Computed values

When ordered KCd0.5Hg0.5Sb (space group P-6m2, #187) is calculated with DFT-r2SCAN, the E_form is -0.49 eV atom⁻¹.
When BaCdGa3 (space group F222) is calculated with DFT-PBEsol, the atomic volume is 22.9 Å3/atom.
When wurtzite InP ([11-20], [0001] shear strain component = +3%) is calculated with PET-OMAD-S (machine-learned potential) (remark: without LO-TO splitting), the ω_max(Γ) is 322 cm⁻¹. In the lab, InP (F-43m) shows a highest zone-centre phonon of 304 cm⁻¹ (at room temperature, by Raman scattering, on a single crystal).
We ran RS-DDH on Mg3Cd3Se2Te4 (space group P3m1, #156) (under biaxial strain of +1% in the (0001) plane) and found that its computed Eg is 1.99 eV.
When ordered BaAgAs0.5Sb0.5 (space group P-6m2, #187) is calculated with DFT-HSE06, the E_form is -0.91 eV atom⁻¹.
When CaNiSi (space group P4/nmm) is calculated with OFR2, the computed Eg is 0.00 eV.
We ran MS0 on ordered Co2Ge0.5Si0.5 (space group P4/mmm, #123) and found that its density of states within about 0.2 eV of the Fermi energy is 0.608 states/eV per atom, its spin polarisation of the electronic states near the Fermi level is -55.61 % and its largest on-site spin moment is 0.797 Bohr magnetons.
When K2FeGeTe4 (space group I-42m, #121) is calculated with SevenNet-l3i5+D3(BJ) (machine-learned potential), the bulk modulus B0 is 21 GPa.
We ran SevenNet-l3i5 (machine-learned potential) on Y4ZrScZn6 (space group C2/m, #12) and found that its bulk modulus B0 is 66 GPa.
When InMnVBr6 (space group P312, #149) is calculated with SevenNet-l3i5 (machine-learned potential), the atomic volume is 31.6 Å3/atom.
When Ta5Cu (space group Cmmm, #65) is calculated with EAM (force field) (remark: without LO-TO splitting), the ω_max(Γ) is 176 cm⁻¹.
We ran r2SCAN-L on CaMg5As4 (space group P-3m1, #164) (under biaxial strain of -4.5% in the (10-10) plane) and found that its E_strain is 32.03 meV/atom and its avg. in-plane stress (+ = tension) is -5.544 GPa.
We ran DFT-PBEsol on Ti6Nb4CoPd (space group I4/mmm) and found that its E_form is -0.13 eV atom⁻¹.
When ordered In0.5Ga0.5N (space group P-4m2, #115) is calculated with DFT-PBEsol, the atomic volume is 13.3 Å3/atom.
We ran r2SCAN+SOC on 9R-BaRuO3 (+1.6% [0001] uniaxial strain, lateral dimensions fixed) and found that its density of states within about 0.4 eV of the Fermi energy is 0.581 states/eV per atom, its E_strain is 2.830 meV/atom and its uniaxial stress (tension positive) is 4.011 GPa.
We ran rVV10 on TaZrS3Te (space group P3m1, #156) and found that its bulk modulus B0 is 46 GPa.
We ran MACE-MPA-0 (machine-learned potential) on Ga3BP4 (space group R3m, #160) (pressure: 10 GPa) and found that its atomic volume is 16.8 Å3/atom.
When ordered PbSe0.5S0.25Te0.25 (space group Pm, #6) is calculated with DFT-r2SCAN (remark: doubtful: it relaxed to a cell whose proportions differ from the given one's by over 8%), the average electronic part of the relative permittivity is 9.800 and the polarization-averaged long-wavelength refractive index is 3.131.
When CaRh3Ga2 (space group P6/mmm, #191) (cell parameters taken from LaRh3Ga2) is calculated with DFT-PBEsol (remark: doubtful), the density of states within about 0.2 eV of the Fermi energy is 0.551 states/eV per atom.
We ran DFT-HSE06 on ScRhGa (space group P-6m2, #187) and found that its elastic Debye temperature θD is 311.0 K.
We ran DFT-HSE06 on K5H4F (space group R-3m, #166) ([0001], [11-20] shear strain component = +1.2%) and found that its lowest zone-center optical phonon frequency (negative if imaginary) is 49.14 cm⁻¹.
We ran DFT-r2SCAN on V2CuGa (space group Pmmm, #47) (remark: without LO-TO splitting) and found that its ω_max(Γ) is 295 cm⁻¹.
We ran DFT-r2SCAN on TiPd5Sb (space group P4/mmm, #123) and found that its E_form is -0.55 eV atom⁻¹.
We ran DFT-HSE06 on Zr2AlN (space group R-3m, #166) (remark: doubtful: it includes the strain energy of another functional's geometry) and found that its E_form is -1.17 eV atom⁻¹.
We ran r2SCAN0 on B4N3P (space group Pm, #6) and found that its computed direct band gap is 3.381 eV.
We ran EAM (force field) on PdNi2Al (space group P4/mmm, #123) (remark: without LO-TO splitting) and found that its ω_max(Γ) is 302 cm⁻¹.
When zinc-blende BP (+2% [110] uniaxial strain, lateral dimensions fixed) is calculated with DFT-HSE06, the computed Eg is 1.85 eV. As measured, unstrained BP (zinc blende, F-43m) has a band gap of 2.0 eV.
When Hf3Se2 (space group I4/mmm) (+1.5% uniaxial strain along [110], other dimensions held) is calculated with r2SCAN+D3(BJ), the computed Eg is 0.00 eV.
When Hf2Ti2O (space group P4/mmm) (on the lattice of Hf2Zr2O) is calculated with DFT-r2SCAN, the density of states within about 0.2 eV of the Fermi energy is 0.715 states/eV per atom.
We ran mBEEF on Sn2BO3Br (space group P321) and found that its computed Eg is 3.00 eV.
When HfTi5C3N3 (space group P4mm, #99) is calculated with DFT-r2SCAN, the density of states within about 0.4 eV of the Fermi energy is 0.314 states/eV per atom.
When Cr4IrRh3 (space group I4/mmm, #139) is calculated with RPA@r2SCAN (remark: doubtful: the cell and its end members may not have kept one structure), the energy of mixing ΔE_mix (reference states: CrRh and CrIr, both in space group P4/mmm) is -3.687 meV/atom.